Computed values

Formula; Symmetry; Case; Method; Calculated band gap [eV]; expt.
CuCoTi2Sb2; R3m, no. 160; (11-20) face, 8.4 Å film; revPBE; 0.00; -
PbSiN2; P3m1, no. 156; -; HSE06@PBE; 1.40; -
NiCo2Rh; Pmm2, no. 25; -; PBEsol; 0.00; -
V2Mn2O7; C2/m, no. 12; -; LDA; 0.00; band gap = 1.75 eV (beta, monoclinic thortveitite-like, powder, UV-vis diffuse reflectance)